{"formula": "tetragonal PSU", "sg": "P4/nmm, #129", "xc": "HSE", "remark": "doubtful", "volume [Å³/atom]": 20, "experimental value": "volume = 19.34 Å³/atom (diffraction)"}
{"formula": "MgPb3Sn2Se6", "sg": "P3m1", "case": "+2% uniaxial strain along [11-20]", "xc": "r²SCAN", "volume [Å³/atom]": 27}
{"formula": "monoclinic AsCd3Cl3", "sg": "Pm, #6", "xc": "r²SCAN+D4", "volume [Å³/atom]": 30, "experimental value": "AsCd3Cl3 (Pnma): volume = 26.93 Å³/atom (diffraction)"}
{"formula": "ZrCo7", "sg": "Fm-3m", "xc": "OFR2", "volume [Å³/atom]": 12}